First-principles data

1. Ga2Ag7 (space group P-3m1, trigonal), -1% axial strain in the [0001] direction: DFT (PBEsol) volume 16.5 Å³/atom
2. C9H5F3MoO3 (space group P1): HSE06+D3(BJ) lowest optical phonon at the zone centre (negative if imaginary) 33.43 cm⁻¹
3. MoRh4Cu (space group I422): r2SCAN meta-GGA energy of formation 0.17 eV/atom
4. Al4Co3Ag (space group P4/mmm, tetragonal): MS-B86bl density of states within about 0.2 eV of the Fermi level 0.440 states/eV per atom
5. LiAs3O8 (space group C2/m, monoclinic), (001) biaxial strain, ε_∥ = +3%, ε_⊥ = 0: evGW@r2SCAN calculated smallest direct gap 4.415 eV
6. GaAlAsSb (space group P2/m): PET-OMAD-S (machine-learned potential) volume 26.4 Å³/atom
7. K2NiF4-type calcium orthosilicate (space group I4/mmm, tetragonal): DFT (PBEsol) lattice constant a 3.569 Å, lattice constant c 11.61 Å, density 3.870 g/cm³, mean distance to the nearest neighbour 1.937 Å; vs expt.: a = 3.564, c = 11.66 Å (powder); Ca2SiO4 (orthorhombic): density = 2.97 g/cm³ (second of two orthorhombic forms listed)
8. Ni3Co3Fe (space group P6_3/m, hexagonal), (0001) biaxial strain, ε_∥ = -3.6%, ε_⊥ = 0: DFT (PBEsol) mean distance to the nearest neighbour 2.357 Å, shortest distance from Co to its first shell of neighbours 2.346 Å, longest distance from Co to its first shell of neighbours 2.424 Å
9. WNb3Ta4 (space group P4/mmm, tetragonal), -0.8% axial strain in the [100] direction: r2SCAN meta-GGA lattice constant c 13.22 Å, density 13.91 g/cm³, mean distance to the nearest neighbour 2.830 Å, shortest distance from W to its first shell of neighbours 2.802 Å, longest distance from W to its first shell of neighbours 2.802 Å, mean transverse strain 0.315 %
10. InAu2Pu2 (space group P4/mbm, tetragonal): DFT (PBEsol) (remark: not the ground state) net moment 2.23 μB/atom
11. AlScMgTe4 (space group I-4, tetragonal), uniaxial [110] strain of +1%, laterally clamped: r2SCAN meta-GGA calculated smallest direct gap 1.960 eV
12. 1T-TiSe2 (space group P-3m1), -1.5% uniaxial strain along [1-100]: r2SCAN+D3(BJ) volume 21.6 Å³/atom; vs expt.: unstrained TiSe2 (P-3m1): volume = 21.80 Å³/atom (diffraction)
13. PbBa4O5 (space group I4, tetragonal), cell parameters taken from Sr4PbO5: r2SCAN meta-GGA mean electron mass 0.64 m_e
14. Ba2YNbO6 (space group Fm-3m): DFT (PBEsol) lattice constant a 8.406 Å, density 6.178 g/cm³, mean distance to the nearest neighbour 2.208 Å, shortest distance from O to its first shell of neighbours 1.987 Å, longest distance from O to its first shell of neighbours 2.216 Å; vs expt.: a = 8.434 Å (295 K, powder XRD), density = 6.11 g/cm³
15. ScGe2GaTe5 (space group P3m1): DFT-LDA (remark: doubtful: it includes the strain energy of another functional's geometry) energy of formation -0.40 eV/atom
16. Al2TiTa2W3 (space group Pm, monoclinic): EAM (force field) lowest optical phonon at the zone centre (negative if imaginary) 79.58 cm⁻¹